Calculated properties

According to B1WC, GeSi9 (I-4) has a calculated smallest valence-to-conduction band gap at the same k-point of 1.956 eV.

According to r2SCAN, CdHgRb2Sb2 (P-6m2) has a V/N of 37 Å^3/atom.

At the SCAN+rVV10 level, BrCdCl5KSb (P1) (remark: doubtful) shows an average electron effective mass of 1.13 m₀.

According to r2SCAN, α-AuTi (uniaxially strained by +1.6% along [001]) has a mean transverse normal strain of -0.595 %.

At the LDA level, Co2Mo (Cmcm) (at 20 gigapascals) shows a density of states within about 0.2 eV of the Fermi energy of 1.047 states/eV per atom.

At the PBEsol level, O3SnZn (R-3) (fixed ZnTiO3 cell) shows a calculated smallest valence-to-conduction band gap at the same k-point of 1.958 eV. As measured, unstrained O3SnZn (R-3) has a band gap of 3.7 eV (powder, optical absorption).

According to HSE06, C6MgN6O6Pb2 (R-3) has a calculated smallest valence-to-conduction band gap at the same k-point of 5.069 eV.

At the CHGNet 0.3.0 (machine-learned potential) level, H4Lu2S2Sr (I4/mmm) shows a lowest zone-centre optic mode frequency (negative when imaginary) of -191.8 cm-1.

At the LDA level, CuPt2Zn (Cmmm) shows a heat of formation of -0.4 eV per atom.

According to MACE-MPA-0 (machine-learned potential), Ge7Pb2Si (Cm) has a ΘD (elastic) of 218.8 K.

At the HSE06 level, CNi3 (R-3c) ((10-10) biaxial strain, ε = +2%) shows a lowest zone-centre optic mode frequency (negative when imaginary) of 129.2 cm-1.

According to M08-HX, Br2Cl2GeIn2 (Immm) has a calculated smallest valence-to-conduction band gap at the same k-point of 4.492 eV.

At the SevenNet-l3i5 (machine-learned potential) level, AsHf2Zr2 (P-3m1) (remark: without LO-TO splitting) shows a highest Γ-point phonon frequency of 227 cm-1.

At the LDA level, B5P3AsSb (R3m) shows a V/N of 13 Å^3/atom.

According to MACE-MPA-0+D3(BJ) (machine-learned potential), AlLu2O6Sc (C2/m) has a Hill shear modulus of 45.71 GPa, a modulus of elasticity (Hill average) of 126.3 GPa, a Poisson's ratio νH in the Hill approximation of 0.381, a longitudinal sound velocity vl (polycrystalline) of 5.530 km/s, a shear sound speed (polycrystalline) of 2.423 km/s and a ΘD (elastic) of 365.8 K.

At the r²SCAN+D3(BJ)-ATM level, AuBrO2Sr2 (R-3m) shows a static dielectric constant of 8.